Computed values

## monoclinic hafnium zirconium titanium oxide (HfZr2TiO8) (C2/m, no. 12)
LAK results
formation energy per atom: -3.7 eV atom⁻¹

## tetragonal ZrTaCN (P4/mmm, no. 123), -0.8% [001] uniaxial strain
DFT-r2SCAN results
mean ε_trans: 0.131 %

## M'-YTaO4 (P2/c), +3% biaxial strain in the (100) plane
DFT-PBE results
directional harmonic mean hole mass ⟨1/mh*⟩⁻¹: 2.094 mₑ

## orthorhombic LiInO2 (lithium indium oxide) (Pna2_1, no. 33), at 4 gigapascals
DFT-PBEsol results
remark: doubtful: it includes the strain energy of another functional's geometry
enthalpy relative to the P-6m2 phase: 5.06 meV/atom

## hexagonal tantalum niobium molybdenum phosphide (TaNbMoP3) (P-6, no. 174)
PET-OMAD-S (machine-learned potential) results
volume per atom: 15 Å³ per atom

## monoclinic yttrium scandium indium nitride (YSc3InN5) (Cm, no. 8), biaxial ε∥ = +2%, (010) plane
DFT-PBEsol results
longest center-to-vertex distance in the N coordination polyhedron: 2.515 Å
εzz (z normal to the (010) plane): -0.938 %

## orthorhombic Al2B2SbP3 (Fmm2, no. 42)
PET-OMat-S (machine-learned potential) results
formation energy per atom: -0.1 eV atom⁻¹

## trigonal hafnium zirconium titanium sulfide (HfZrTi2S8) (P3m1, no. 156), biaxial ε∥ = +1.5%, (0001) plane
PET-MAD-S 1.6+D3(BJ) (machine-learned potential) results
volume per atom: 21 Å³ per atom

## ellisite (Tl3AsS3), at 4 gigapascals
GW (G0W0@PBEsol) results
calculated Eg (direct): 0.980 eV

## Sr2HfTiO6 (Amm2), +1.5% biaxial strain in the (100) plane
MACE-MPA-0 (machine-learned potential) results
volume per atom: 14 Å³ per atom

## tetragonal intermetallic PtAgRu4 (P4/mmm, no. 123)
DFT (LDA) results
DOS within ~0.2 eV of EF: 2.078 states/eV per atom
largest single-site spin moment (m_max): 0.000 Bohr magnetons

## monoclinic Ni2PAsSe6 (Cm, no. 8), biaxial ε∥ = -3.6%, (001) plane
rev-vdW-DF2 results
lattice parameter along the a axis: 6.008 Å
b lattice parameter: 10.40 Å
c: 6.570 Å
calculated density: 5.801 g cm⁻³
mean NN distance: 2.337 Å
minimum distance from P to its nearest neighbors: 2.239 Å

## Al2PCl (P-6m2)
rev-vdW-DF2 results
calculated density: 1.671 g cm⁻³
mean NN distance: 2.477 Å
lattice parameter along the a axis: 3.884 Å
c: 18.31 Å
average of the 3 shortest interatomic distances from the Al site: 2.477 Å

## orthorhombic barium chloride
DFT-PBEsol results
volume per atom: 28 Å³ per atom
lab value: volume 29.24 Å³/atom (diffraction)

## tetragonal ordered Si0.5Ge0.25Sn0.25 (P-4m2, no. 115), biaxial ε∥ = -1.2%, (001) plane
DFT-PBE results
remark: doubtful: the gap is so narrow that the bands may be crossed or inverted
calculated Eg (direct): 0.254 eV

## trigonal titanium platinum selenide (Ti2Pt3Se10) (P-3m1, no. 164)
PBE+D3(BJ) results
formation energy per atom: -0.7 eV atom⁻¹

## B2 RhIn
MACE-MPA-0 (machine-learned potential) results
polycrystalline shear modulus in the Voigt-Reuss-Hill approximation: 46.77 GPa
VRH Young's modulus: 126.5 GPa
single-crystal elastic constant C11: 172.8 GPa
single-crystal elastic constant C12: 127.2 GPa
single-crystal elastic constant C44: 75.26 GPa
isotropic Poisson ratio (VRH): 0.352

## orthorhombic tantalum sulfide (Ta2S5) (Cmmm, no. 65)
DFT-PBE results
volume per atom: 25 Å³ per atom

## orthorhombic Ga2AlB3As6 (Amm2, no. 38)
rVV10 results
calculated energy band gap: 0.0 eV

## MgZr2O5 (Cmcm)
SevenNet-l3i5 (machine-learned potential) results
volume per atom: 14 Å³ per atom

## tetragonal ordered W0.5Mo0.5O3 (P4/nmm, no. 129), biaxial ε∥ = +0.5%, (001) plane
SevenNet-l3i5 (machine-learned potential) results
strain energy Es: 0.880 meV/atom
average in-plane normal stress (+ tensile, − compressive): 1.939 GPa

## orthorhombic ordered GeSe0.5S0.5 (Pmc2_1, no. 26), biaxial ε∥ = +1.2%, (001) plane
rev-vdW-DF2 results
lattice parameter along the a axis: 3.833 Å
b lattice parameter: 4.401 Å
c: 10.78 Å
calculated density: 4.682 g cm⁻³
mean NN distance: 2.489 Å
minimum distance from Ge to its nearest neighbors: 2.428 Å

## Y2Sc3N5 (R-3m), +1% biaxial strain in the (0001) plane
DFT (LDA) results
εzz (z normal to the (0001) plane): -0.516 %

## hexagonal titanium molybdenum selenide (TiMoSe4) (P-6m2, no. 187), +1% [0001] uniaxial strain
PBE+D3(BJ) results
lattice parameter along the a axis: 3.352 Å
c: 12.59 Å
calculated density: 6.227 g cm⁻³
mean NN distance: 2.540 Å
minimum distance from Ti to its nearest neighbors: 2.539 Å
longest center-to-vertex distance in the Ti coordination polyhedron: 2.539 Å